Simulation summary

Within HSE06, orthorhombic IrSSb (Pmn21) is found to have a calculated E_g of 1.3 eV.
Within r2SCAN+rVV10, BaGe2H (P4/nmm) is found to have a calculated E_g of 0.0 eV.
Within DD-r2SCANH with spin-orbit coupling, orthorhombic tellurium tetrachloride (Pna21) is found to have a calculated E_g of 3.7 eV.
CsSb (I41/a) was studied in r2SCAN+rVV10, where its calculated E_g equals 0.7 eV. Experiment gives CsSb (P212121) a band gap of 0.8 eV.
Within HSE06, trigonal Ga2Sb2Te5 (P3m1) is found to have a calculated E_g of 0.7 eV.
tetragonal HgSe2Zn (I-42d) was studied in r2SCAN+rVV10, where its calculated E_g equals 0.4 eV.
Within HSE06, hexagonal Ga2P2Sr (P63/mmc) is found to have a calculated E_g of 0.7 eV.
trigonal B2SSe3W (P3m1) was studied in rev-vdW-DF2, where its calculated E_g equals 1.5 eV.
Within r2SCAN+rVV10, hexagonal AcTe2Tl (P63/mmc) is found to have a calculated E_g of 1.7 eV.
Within r2SCAN, cubic H8LuTi3 (Pm-3m) is found to have a calculated E_g of 0.0 eV.
FeSc2Te2 (I-42d) was studied in HSE06, where its calculated E_g equals 0.0 eV.
orthorhombic KP2PdRb (Cmcm) was studied in r2SCAN+rVV10, where its calculated E_g equals 1.1 eV.
Within HSE06, rhombohedral Cl3H4N (R3m) is found to have a calculated E_g of 3.8 eV.
tetragonal AuBaPb3 (I4mm) was studied in r2SCAN, where its calculated E_g equals 0.0 eV.
Sm6Mn3Sb4O6 (Immm) was studied in HSE06 (remark: 4f levels left out), where its calculated E_g equals 0.0 eV.
NaTl(BH4)2 (R-3m) was studied in HSE06, where its calculated E_g equals 4.9 eV.
Within r2SCAN+rVV10, trigonal HfLiS2 (P-3m1) is found to have a calculated E_g of 0.0 eV.
Within HSE06, La3CuGeS7 (P63) is found to have a calculated E_g of 2.7 eV. Experiment gives it a band gap of 2.57 eV (hexagonal, approximate value).
rhombohedral AgN2NaO6 (R-3) was studied in HSE06, where its calculated E_g equals 3.8 eV.
double perovskite barium magnesium tungstate (Fm-3m) was studied in HSE06, where its calculated E_g equals 4.4 eV.
Within HSE06, trigonal BiLa3O6 (P-3m1) is found to have a calculated E_g of 3.4 eV.
Within GW (G₀W₀@r2SCAN), orthorhombic BaH7NaOs (C2221) is found to have a calculated E_g of 4.7 eV.
rhombohedral Ba2O6TaTl (R-3) was studied in DD-r2SCANH with spin-orbit coupling, where its calculated E_g equals 4.4 eV.
trigonal potassium tellurite (P-3) was studied in HSE06, where its calculated E_g equals 4.8 eV.
zinc-blende manganese selenide (F-43m) was studied in HSE06, where its calculated E_g equals 3.3 eV. Experiment gives MnSe (F-43m) a band gap of 3.4 eV (film).
Within HSE06, tetragonal Ca2O6Sr (I4/mmm) is found to have a calculated E_g of 4.8 eV.
Within HSE06, tetragonal F3HgRb (I4/mcm) is found to have a calculated E_g of 2.6 eV.
beta-hafnium oxide phosphate was studied in HSE06, where its calculated E_g equals 6.7 eV.
Within HSE06, low-temperature orthorhombic NaCN (Pmmn) is found to have a calculated E_g of 6.9 eV.
tetragonal BiRbSr (P4/nmm) was studied in DD-RSH-CAM with spin-orbit coupling, where its calculated E_g equals 1.3 eV.
orthorhombic F3H2K (Immm) was studied in DD-r2SCANH, where its calculated E_g equals 14.0 eV.
triclinic Re2SSe3 (P-1) was studied in HSE06, where its calculated E_g equals 1.8 eV.